Simulation summary

Compound  Symmetry  System  Functional  Result  lab value
SrTiGeO5  P2_1/c, monoclinic  -  AMSET without the carriers' screening of phonons (r2SCAN's bands fitted to HSE06's, with spin-orbit coupling)  AMSET hole drift mobility at T = 900 K 0.0 cm²/(V s); peak thermoelectric power factor (PF) for holes calculated with AMSET at 900 K 1.7 μW/(cm K²); Seebeck coefficient calculated with AMSET at 900 K and a hole concentration of 10¹⁹ cm⁻³ 614 uV/K; peak p-type ZT at 900 K with an assumed lattice thermal conductivity 0.15; hole mobility μ_h at 900 K along the second-highest-mobility axis (AMSET) 0.0 cm²/(V s); hole POP scattering rate at 900 K (undoped crystal) 1270.5 per ps  -
HfCr2  P63/mmc  -  r²SCAN  volume per atom 15.0 Å³ per atom  -
Mn3Fe  Pmmm, orthorhombic  -  r2SCAN, from the optical spectrum  intraband plasma frequency 4.26 eV  -
Sr-hardystonite (strontium zinc silicate)  -  -  r²SCAN  crystal density 4.10 g cm⁻³; energy relative to competing phases -22 meV/atom; cohesion energy 5.88 eV atom⁻¹  -
Zn2Mo3O8  P6_3mc, hexagonal  -  r2SCAN+U  volume per atom 11.0 Å³ per atom  volume 11.00 Å³/atom (18 K, diffraction)
Ba4Lu6O13  Iba2, orthorhombic  -  r²SCAN  compression modulus 107 GPa  -
Y5Ni2Bi  I4/mcm, tetragonal  -  r²SCAN  formation energy from the elements -0.48 eV atom⁻¹  -
beta-tantalum oxynitride (1 1 -1) surface  -  -  r2SCAN+rVV10  ionisation energy 6.58 eV  -
KB6  Pm-3m  -  r²SCAN  polarization-dependent reflectance difference (800 nm) 0 points  -
Pd4Cu3Al2  I4/mmm  (114) surface  r²SCAN  E_surf 1.69 J/m²  -
Magnéli phase V5O9 (1 0 -2) surface  -  -  r²SCAN  E_surf 0.93 J/m²  -
Cu2BeGeS4  I-4, tetragonal  temperature: 600, bands: hse06, carriers: electrons, doping: 19  phonons at Γ and the response to a field (r2SCAN)  static dielectric constant ε_s (AMSET input) 9.8; effective polar optical phonon energy ħω_po 48 meV  -
Sr2IrGa  Amm2, orthorhombic  -  r²SCAN  compression modulus 41 GPa  -
face-centered cubic cobalt  -  -  PBEsol  mean linear thermal expansion coefficient at room temperature (full QHA, PBEsol) 11.0 10⁻⁶/K; fraction of the positive contribution to thermal expansion canceled by modes with negative Grüneisen parameters at room temperature (PBEsol) 0.00 %  linear thermal expansion coefficient 12.3 10⁻⁶/K (cubic, 298 K)
CaAu4Al2  I4/mmm, tetragonal  -  r²SCAN  compression modulus 115 GPa  -
MoCo3 (20-21) surface  P-6m2, hexagonal  -  r²SCAN  E_surf 2.11 J/m²  -
Sr3Fe3SbSi2O14  P321, trigonal  -  r2SCAN+U  crystal density 4.45 g cm⁻³; energy relative to competing phases -2 meV/atom  -
CsCl-type YRh (1 1 0) surface  -  -  r²SCAN  E_surf 1.41 J/m²  -
ordered Mg0.75Zn0.25O  Pm-3m, cubic  -  r²SCAN  calculated minimum direct band gap 4.29 eV  -
La4Ti3O12  R-3  -  PBEsol  elastic shear modulus 77 GPa; Young's modulus 201 GPa  -
Ho3Ag4Sn4  Immm, orthorhombic  -  r²SCAN  crystal density 9.24 g cm⁻³; energy relative to competing phases 17 meV/atom; D(E_F) 0.21 per eV per atom  -
PbMn7O12  Im-3, cubic  -  r2SCAN, with independent particles  Im(ñ) of the film at 193 nm 1.26; index of refraction of the film at 193 nm 1.96  -
La2Pt4ZnSi3  P-4m2, tetragonal  -  r²SCAN  γ_min for Γ-point modes with ω > 50 cm⁻¹ 1.49; Grüneisen parameter γ of the highest Γ-point mode 2.03; pressure coefficient of the highest zone-center phonon frequency 4.90 cm⁻¹ per GPa; maximum phonon frequency ω_max at the Gamma point (no NAC) 352 1/cm; dω/dP of the highest Raman-active mode 4.90 cm⁻¹ per GPa; bulk modulus K under hydrostatic loading 146 GPa  -
CuZn2AlTe4  I-4, tetragonal  -  r2SCAN+rVV10  compression modulus 55 GPa  -